1. dilithium peroxide (Pnnm, No. 58): a learned potential, on a structure that the potential relaxed and DFT didn't MLIP-relaxed volume (no DFT relaxation) 8.79 A^3/atom, MLIP formation energy (MLIP-relaxed structure, no DFT relaxation) -1.616 eV/atom, MLP-predicted formation energy with respect to competing phases for a structure relaxed by the MLP only, without DFT 28 meV per atom [measured: Li2O2 (P63/mmc): formation enthalpy = -633 kJ/mol (298 K); LiO (P63/mmc): volume = 8.37 Å³/atom (diffraction)]
2. LaCoNi₄ (Cmmm, No. 65): a learned potential, on a structure that the potential relaxed and DFT didn't MLIP-relaxed volume (no DFT relaxation) 14.20 A^3/atom, MLIP formation energy (MLIP-relaxed structure, no DFT relaxation) -0.206 eV/atom, MLP-predicted formation energy with respect to competing phases for a structure relaxed by the MLP only, without DFT 32 meV per atom [measured: LaCoNi4 (CaCu5 type, P6/mmm): formation enthalpy = -147.3 kJ/mol, or -0.2544 eV/atom (298 K)]
3. Li₃AlGeO₅ (P1, No. 1): a learned potential, on a structure that the potential relaxed and DFT didn't MLIP-relaxed volume (no DFT relaxation) 10.25 A^3/atom, MLIP formation energy (MLIP-relaxed structure, no DFT relaxation) -2.557 eV/atom, MLP-predicted formation energy with respect to competing phases for a structure relaxed by the MLP only, without DFT 61 meV per atom
4. CsHgCoF₆ (P4₂/mmc, No. 131): a learned potential, on a structure that the potential relaxed and DFT didn't MLIP-relaxed volume (no DFT relaxation) 17.02 A^3/atom, MLIP formation energy (MLIP-relaxed structure, no DFT relaxation) -2.085 eV/atom, MLP-predicted formation energy with respect to competing phases for a structure relaxed by the MLP only, without DFT 88 meV per atom
5. Co₃P₂O₈ (P4₃32, No. 212): a learned potential, on a structure that the potential relaxed and DFT didn't MLIP-relaxed volume (no DFT relaxation) 9.86 A^3/atom, MLIP formation energy (MLIP-relaxed structure, no DFT relaxation) -2.026 eV/atom, MLP-predicted formation energy with respect to competing phases for a structure relaxed by the MLP only, without DFT 57 meV per atom [measured: Co3P2O8 (P21/c): volume = 12.29 Å³/atom (diffraction)]
6. MgMn₂Ni₄Sb (P4/mmm, No. 123): a learned potential, on a structure that the potential relaxed and DFT didn't MLIP-relaxed volume (no DFT relaxation) 13.34 A^3/atom, MLIP formation energy (MLIP-relaxed structure, no DFT relaxation) -0.219 eV/atom, MLP-predicted formation energy with respect to competing phases for a structure relaxed by the MLP only, without DFT 63 meV per atom
7. Sr₂NiTaO₆ (I4/m, No. 87): a learned potential, on a structure that the potential relaxed and DFT didn't MLIP-relaxed volume (no DFT relaxation) 11.86 A^3/atom, MLIP formation energy (MLIP-relaxed structure, no DFT relaxation) -2.789 eV/atom, MLP-predicted formation energy with respect to competing phases for a structure relaxed by the MLP only, without DFT 34 meV per atom
8. LaTiOsO₆ (C2/c, No. 15): a learned potential, on a structure that the potential relaxed and DFT didn't MLIP-relaxed volume (no DFT relaxation) 12.72 A^3/atom, MLIP formation energy (MLIP-relaxed structure, no DFT relaxation) -2.525 eV/atom, MLP-predicted formation energy with respect to competing phases for a structure relaxed by the MLP only, without DFT 76 meV per atom
9. LiB2PN4 (I-4): a learned potential, on a structure that the potential relaxed and DFT didn't MLIP-relaxed volume (no DFT relaxation) 7.03 A^3/atom, MLIP formation energy (MLIP-relaxed structure, no DFT relaxation) -0.861 eV/atom, MLP-predicted formation energy with respect to competing phases for a structure relaxed by the MLP only, without DFT 262 meV per atom
10. K₃Ru₈P₉ (P3̄m1, No. 164): a learned potential, on a structure that the potential relaxed and DFT didn't MLIP-relaxed volume (no DFT relaxation) 18.58 A^3/atom, MLIP formation energy (MLIP-relaxed structure, no DFT relaxation) -0.276 eV/atom, MLP-predicted formation energy with respect to competing phases for a structure relaxed by the MLP only, without DFT 328 meV per atom
11. K2Cu2PdO4 (C2/m): a learned potential, on a structure that the potential relaxed and DFT didn't MLIP-relaxed volume (no DFT relaxation) 16.38 A^3/atom, MLIP formation energy (MLIP-relaxed structure, no DFT relaxation) -0.948 eV/atom, MLP-predicted formation energy with respect to competing phases for a structure relaxed by the MLP only, without DFT 78 meV per atom
12. NaLa₃Fe₄O₁₂ (Im3̄, No. 204): a learned potential, on a structure that the potential relaxed and DFT didn't MLIP-relaxed volume (no DFT relaxation) 11.42 A^3/atom, MLIP formation energy (MLIP-relaxed structure, no DFT relaxation) -2.500 eV/atom, MLP-predicted formation energy with respect to competing phases for a structure relaxed by the MLP only, without DFT 26 meV per atom
13. Fe₄V₃O₁₂ (P1, No. 1): a learned potential, on a structure that the potential relaxed and DFT didn't MLIP-relaxed volume (no DFT relaxation) 10.23 A^3/atom, MLIP formation energy (MLIP-relaxed structure, no DFT relaxation) -2.016 eV/atom, MLP-predicted formation energy with respect to competing phases for a structure relaxed by the MLP only, without DFT 82 meV per atom
14. LiFe₅Rh₂N₂ (I4/mmm, No. 139): a learned potential, on a structure that the potential relaxed and DFT didn't MLIP-relaxed volume (no DFT relaxation) 11.12 A^3/atom, MLIP formation energy (MLIP-relaxed structure, no DFT relaxation) -0.111 eV/atom, MLP-predicted formation energy with respect to competing phases for a structure relaxed by the MLP only, without DFT 53 meV per atom
15. BiC₆F₃ (P1̄, No. 2): a learned potential, on a structure that the potential relaxed and DFT didn't MLIP-relaxed volume (no DFT relaxation) 11.26 A^3/atom, MLIP formation energy (MLIP-relaxed structure, no DFT relaxation) -0.913 eV/atom, MLP-predicted formation energy with respect to competing phases for a structure relaxed by the MLP only, without DFT 36 meV per atom
16. LiGdO₂ (Pnma, No. 62): a learned potential, on a structure that the potential relaxed and DFT didn't MLIP-relaxed volume (no DFT relaxation) 11.38 A^3/atom, MLIP formation energy (MLIP-relaxed structure, no DFT relaxation) -3.162 eV/atom, MLP-predicted formation energy with respect to competing phases for a structure relaxed by the MLP only, without DFT 3 meV per atom
17. Li₉Ge₂ (C2/m, No. 12): a learned potential, on a structure that the potential relaxed and DFT didn't MLIP-relaxed volume (no DFT relaxation) 15.74 A^3/atom, MLIP formation energy (MLIP-relaxed structure, no DFT relaxation) -0.279 eV/atom, MLP-predicted formation energy with respect to competing phases for a structure relaxed by the MLP only, without DFT 26 meV per atom
18. SrAs₂O₆ (Pnma, No. 62): a learned potential, on a structure that the potential relaxed and DFT didn't MLIP-relaxed volume (no DFT relaxation) 10.67 A^3/atom, MLIP formation energy (MLIP-relaxed structure, no DFT relaxation) -1.877 eV/atom, MLP-predicted formation energy with respect to competing phases for a structure relaxed by the MLP only, without DFT 204 meV per atom
19. Cs₂LiCuF₅ (C2/c, No. 15): a learned potential, on a structure that the potential relaxed and DFT didn't MLIP-relaxed volume (no DFT relaxation) 18.55 A^3/atom, MLIP formation energy (MLIP-relaxed structure, no DFT relaxation) -2.562 eV/atom, MLP-predicted formation energy with respect to competing phases for a structure relaxed by the MLP only, without DFT 135 meV per atom
20. RbLi₄GaO₄ (C222₁, No. 20): a learned potential, on a structure that the potential relaxed and DFT didn't MLIP-relaxed volume (no DFT relaxation) 11.58 A^3/atom, MLIP formation energy (MLIP-relaxed structure, no DFT relaxation) -2.078 eV/atom, MLP-predicted formation energy with respect to competing phases for a structure relaxed by the MLP only, without DFT 52 meV per atom
21. CuFe₄S₄ (P4mm, No. 99): a learned potential, on a structure that the potential relaxed and DFT didn't MLIP-relaxed volume (no DFT relaxation) 15.50 A^3/atom, MLIP formation energy (MLIP-relaxed structure, no DFT relaxation) -0.364 eV/atom, MLP-predicted formation energy with respect to competing phases for a structure relaxed by the MLP only, without DFT 63 meV per atom
22. Li₂Ca₅B₂N₆ (P2/m, No. 10): a learned potential, on a structure that the potential relaxed and DFT didn't MLIP-relaxed volume (no DFT relaxation) 13.58 A^3/atom, MLIP formation energy (MLIP-relaxed structure, no DFT relaxation) -1.009 eV/atom, MLP-predicted formation energy with respect to competing phases for a structure relaxed by the MLP only, without DFT 73 meV per atom
23. LaPd3Ge (Pm-3m): a learned potential, on a structure that the potential relaxed and DFT didn't MLIP-relaxed volume (no DFT relaxation) 20.52 A^3/atom, MLIP formation energy (MLIP-relaxed structure, no DFT relaxation) -0.566 eV/atom, MLP-predicted formation energy with respect to competing phases for a structure relaxed by the MLP only, without DFT 308 meV per atom
24. Li₄Ni₃GaGe₂ (R3m, No. 160): a learned potential, on a structure that the potential relaxed and DFT didn't MLIP-relaxed volume (no DFT relaxation) 12.17 A^3/atom, MLIP formation energy (MLIP-relaxed structure, no DFT relaxation) -0.342 eV/atom, MLP-predicted formation energy with respect to competing phases for a structure relaxed by the MLP only, without DFT 63 meV per atom